- C2NbU in R-3m, No. 166: time-dependent r2SCAN energy loss at the strongest EEL peak by time-dependent density functional theory 26.4 eV
- CoFe3Nb2 (20-23) in P6_3/mmc, No. 194: r²SCAN E_surf 2.78 J/m²
- Bi2MgNb2O9 in I4/mmm, No. 139: HSE06 calculated min. direct gap 3.56 eV, calculated band gap with SOC 2.87 eV
- Li3BS3 in Pnma: HSE06+D3 average volume per atom 16.6 Å³ per atom; vs experiment: volume = 18.05 Å³/atom (293 K, diffraction)
- O20Sb12Ti in I23, No. 197: r2SCANh heat of formation -1.48 eV per atom
- IrO4Sr in C2/c, No. 15: r²SCAN average volume per atom 15.1 Å³ per atom
- Cd2HgS2Se in Cmc2_1, No. 36: PBEsol, with HSE06's band energies relative contribution of acoustic phonons to the resistivity for conduction electrons, to the nearest 5 per cent 0.00 %, electron momentum relaxation time 60 fs, electron mobility μ_e along the most favorable axis, from full electron–phonon matrix elements 850 cm2/V·s, n-type Seebeck coefficient magnitude predicted by that model for 10¹⁸ carriers/cm³ 210 uV/K, electron density-of-states effective mass (HSE06) 0.12 mₑ, μ(m*_DOS/m_0)^(3/2) for electrons 34 cm2/V·s
- HfNi2B2 in I4/mmm: r²SCAN volumetric mass density 10.44 g/cc, energy relative to competing phases 32 meV per atom, cohesive energy 6.29 eV per atom, density of states at the Fermi level 0.50 per eV per atom
- 1T-tin diselenide, temperature: 900, bands: hse06, carriers: holes, doping: 19: strained cells' stresses (r2SCAN+rVV10) longitudinal elastic constant supplied to AMSET 59 GPa
- Pd2Pr3Rh7 in R-3m, No. 166: r²SCAN mean interband contribution to Im ε between 800 and 2500 nm 58.6, average 700–1350 nm optical absorption per particle volume for a small spherical nanoparticle in water 3.5 μm² per μm³, average 400–700 nm optical absorption per particle volume for a small spherical nanoparticle in water 12.9 μm² per μm³
- NaCa3IrO6 in R-3c: r²SCAN volumetric mass density 5.24 g/cc, energy relative to competing phases -3 meV per atom, cohesive energy 5.20 eV per atom
- BaGe2In2 in P-3m1, No. 164, wavelength: 555, thickness: 200: PBEsol, for the best-conducting or the mean polarisation (remark: above a zero of ε1 at 0.46 eV that is too damped to count) energy of the lowest-lying plasmon mode for the most conducting or the mean polarization 11.42 eV
- Cr3MoO6 in R3, No. 146: r2SCAN+U average volume per atom 10.3 Å³ per atom
- GeInPt in Cmce, No. 64: Meep, on r2SCAN extinction ratio of the wire grid at 193 nm 17.8 dB, wire grid polarizer transmission (193 nm) 30 %
- olivine-type Mg2S4Si: r²SCAN heat of formation -1.33 eV per atom
- Sc4NiBi2 in I4/mcm: r²SCAN net magnetic moment μ 0.00 μB per atom
- GaSc2Te in Cmcm, No. 63: Boltzmann equation in r2SCAN (remark: without scattering by electrons; metallic, and in good metals electrons carry most of the heat; the lattice part leaves out scattering by electrons, so may be too high) max/min LTC anisotropy at 300 K (DFT-r2SCAN + BTE) 3.25, r2SCAN phonon thermal conductivity κ_ph in the direction of poorest heat conduction at 300 K 3.02 W/m·K, orientation-averaged phonon thermal conductivity at 300 K from r²SCAN Boltzmann transport calculations 7.41 W/m·K
- Ba7N6Si in Pbcn, No. 60: HSE06 calculated min. direct gap 1.87 eV
- Ba2KNb3O9 in P-3m1, No. 164, wavelength: 1000, thickness: 10: r2SCAN, for the best-conducting or the mean polarisation energy of the lowest-lying plasmon mode for the most conducting or the mean polarization 1.94 eV
- Sc2SiTe in R-3m, No. 166, temperature: 300, mass of: Te, mass: 28.1: Boltzmann equation in r2SCAN, with Te's mass set to 28.1 (remark: without scattering by electrons; metallic, and in good metals electrons carry most of the heat; the lattice part leaves out scattering by electrons, so may be too high) r2SCAN lattice thermal conductivity κ_lat in the b direction at 300 K from the Boltzmann transport equation with one element's mass altered 19.48 W/m·K, κ_ph ∥ c (300 K, phonon BTE, DFT-r2SCAN, modified mass for one element) 17.31 W/m·K
- MoNb8 in Fmmm, No. 69: r2SCAN+rVV10, from the optical spectrum ħω_p (Drude) 6.81 eV
- tricalcium uranate (Ca3UO6) in R-3, No. 148: DD-RSH-CAM with spin-orbit coupling calculated band gap 5.99 eV
- Ga2Pt2Zn in P-3m1, No. 164: r2SCAN+rVV10 Drude plasma frequency for E ∥ a 7.07 eV, ħω_p,b 7.07 eV, unscreened plasma frequency along c 5.80 eV, plasma frequency maximized over polarization directions 7.07 eV
- F7K3Th in Cm, No. 8: r²SCAN heat of formation -3.70 eV per atom
- ilinskite (Cl3Cu5NaO8Se2): r2SCAN+U maximum on-site magnetic moment 0.69 Bohr magnetons, saturation magnetic polarisation J_s 0.00 T, energy by which FM order is favored over the best competing order -8 meV per magnetic atom
- Re5SnTi6 in Immm, No. 71: r²SCAN G 82 GPa, modulus of elasticity 218 GPa
- Cu6LuNaO8 in Pm-3, No. 200: r2SCAN+U heat of formation -1.37 eV per atom
- LiSc4GeTe4 in I4/m: r2SCAN+rVV10 incompressibility 57 GPa
- GeHfTe in P4/nmm, No. 129: r2SCAN, for the best-conducting or the mean polarisation (remark: above a zero of ε1 at 0.98 eV that is too damped to count) energy of the lowest-lying plasmon mode for the most conducting or the mean polarization 18.61 eV
- Sb2AsS2 in C2/m: r2SCAN+rVV10 average volume per atom 24.6 Å³ per atom; vs experiment: volume = 24.04 Å³/atom (diffraction)
- Ba5YO6 in C2/m: r²SCAN line resistivity at 8 nm linewidth and 300 K (square cross-section, r2SCAN with any spin-orbit coupling correction) 91.1 micro-ohm cm, Drude relaxation time at 300 K (r2SCAN, with any spin-orbit correction) 13.0 fs, Ziman resistivity ρ_e-ph at T = 77 K (r²SCAN plus SOC correction, if any) 7.96 micro-ohm cm, plasma frequency ω_p (r²SCAN, with any spin-orbit correction) 2.55 eV, relative increase in electron-phonon resistivity with temperature at 300 K in r²SCAN (spin-orbit correction included, if any) 0.382 % per K, ρ_max/ρ_min over crystal directions 2.14
- perovskite KZnF3 in Pm-3m: r²SCAN (remark: with a line 82% as strong at 425 cm⁻¹) wavenumber of the strongest IR band 190 1/cm